Task: estimate the PBE result for Ge3C [P2/m].
Answer: electronic DOS in a window of about ±0.2 eV centered on the Fermi energy 0.162 states/eV per atom

Task: estimate the GW (G0W0 from PBEsol) result for TiSiC2 [P63mc].
Answer: theoretical energy gap 1.6 eV

Task: estimate the PBEsol result for hexagonal FeTe [P63/mmc].
Answer: electronic DOS in a window of about ±0.2 eV centered on the Fermi energy 1.039 states/eV per atom, spin polarization ratio near the Fermi energy -37.27 % and largest local magnetic moment (spin contribution) 2.109 μ_B
Measurements on FeTe (P4/nmm) find an ordered moment of 2.3 μB (for Fe, approximate).

Q: What does PBEsol give for ZrMoS5 [I4mm]?
A: The electronic DOS in a window of about ±0.2 eV centered on the Fermi energy is 0.522 states/eV per atom.

Task: estimate the PBE result for YPb2TaO6 [Amm2].
Answer: theoretical smallest valence-to-conduction band gap at the same k-point 3.157 eV

Q: What does PBEsol give for ordered Mg0.125Cd0.375Zn0.5O [P3m1] (-1% biaxial strain in the (0001) plane)?
A: The unit-cell parameter a is 6.652 Å, the unit-cell parameter c is 5.542 Å, the calculated density is 5.873 g/cc, the average nearest-neighbor distance is 1.998 Å, the shortest Zn–X distance (X in the first shell) is 1.953 Å and the distance from zinc to the furthest atom in its first coordination sphere is 2.034 Å.

Task: estimate the PBE result for Li2TaPO6 [P4/m] (at 8 GPa).
Answer: volume 9 Å^3/atom

Task: estimate the PET-OMat-S (machine-learned potential) result for HfTiNbRuN4 [P2/m].
Answer: formation energy from the elements -1.0 eV per atom

Q: What does PBEsol give for VCo2NiSi2 [P21/m] (+0.5% uniaxial strain along [001])?
A: The volume is 11 Å^3/atom.

Q: What does PET-OMat-S (machine-learned potential) give for a freestanding sheet of BN (+1% biaxial strain in its plane)?
A: The lowest ω_opt(Γ) (< 0 if imaginary) is 789.4 cm^-1.

Task: estimate the PBEsol result for Al3GaO6 [R-3] (-2% biaxial strain in the (0001) plane).
Answer: strain component in the direction normal to (0001) 1.168 %

Task: estimate the PET-OMat-S (machine-learned potential) result for Ni3In2PBr [R3m] (+2% biaxial strain in the (0001) plane).
Answer: strain energy 5.017 meV/atom and mean biaxial stress (tension positive) 2.216 GPa

Q: What does PBE+D3(BJ) give for ordered W0.75Mo0.25S0.5Te1.5 [Pm] (at 1 GPa)?
A: The distance from sulfur to the furthest atom in its first coordination sphere is 2.412 Å and the relative volume variation is -2.095 %.

Q: What does LDA give for Rb2PtC2 [P-3m1]?
A: The volume is 24 Å^3/atom.
In experiments on Rb2PtC2 (P-3m1), the volume is 26.08 Å³/atom (diffraction).

Task: estimate the PBE+U result for Na4CrNi3O8 [R-3m].
Answer: largest local magnetic moment (spin contribution) 2.250 μ_B

Q: What does r2SCAN give for Sr3PBi [P-6m2]?
A: The formation energy from the elements is -0.9 eV per atom.